crystal; space group; case; functional; remark; computed band-gap energy [eV]; experiment
Al5As2Sb3; I-4m2; (001)-plane biaxial strain: +1%; MS0; -; 1.32; -
Li4NCl; R-3m; -; PBE0@PBE; -; 3.55; -
1T-NbSe2; -; at 8 GPa; MN12-SX; -; 0.00; NbSe2 (trigonal prismatic polymorph) at ambient pressure: band gap 0 eV (a metal, no gap)
Mo4C; I41/amd; -; vdW-DF3-opt2; -; 0.00; -
RuSn2; I4/mcm; (110)-plane biaxial strain: -1%; DFT (PBEsol); -; 0.00; -
Rb2LiRhBr6; P-3m1; under uniaxial strain of +3% in the [11-20] direction; SCAN; -; 1.93; -
CsSnBr3; I4/mcm; -; HISS; -; 1.27; -
InFeB2O6; R-3; -; DSH; not the ground state; 5.95; -
Ag2SrCdCl6; R3; -; HSE06 hybrid DFT; -; 3.76; -
Rb2H2SSe; Pm; -; HSE06 hybrid DFT; -; 3.93; -
Cs2Na2Cd2Te3Se; C2; -; HSE06 hybrid DFT; -; 2.04; -
YGa4AlN6; P3m1; -; DD-PBE0; -; 3.18; -
MgCdMn4Te6; P3m1; -; optB88-vdW; "not the ground state; doubtful: the gap is so narrow that the bands may be crossed or inverted"; 0.03; -
Cd2GeSiN4; I-4; on the lattice of Zn2GeSiN4; DD-RSH-CAM; -; 3.93; -
CaHg2ZnS4; P3m1; -; CAM-B3LYP; -; 3.93; -
Ga2Al3P2N3; R3m; -; HSE06 hybrid DFT; -; 0.00; -
CsNaMoCl6; P312; (0001)-plane biaxial strain: +1.2%; HSE06 hybrid DFT; -; 1.53; -
Sr2HfPtO6; C2/m; -; MS0; -; 2.15; -
TiO2; Pa-3; using the GeO2 cell parameters; DD-RSH-CAM; -; 3.77; unstrained TiO2 (phase not stated): band gap 3.03 eV (0 K)
Zn5SSe4; R3m; -; GW (G0W0@PBEsol); -; 2.46; ZnS0.2Se0.8 (P63mc): band gap 2.84 eV (nanostructure, UV-vis absorption edge)
Mg5Cu3; Cmmm; using the Mg5Au3 cell parameters; HSE06 hybrid DFT; -; 0.00; -
GaAsS4; I-4; -; AM05; -; 1.80; -
V3C2; R-3c; -; r2SCAN meta-GGA; -; 0.00; -
AuSbF6; R-3; -; HSE06 hybrid DFT; -; 2.67; -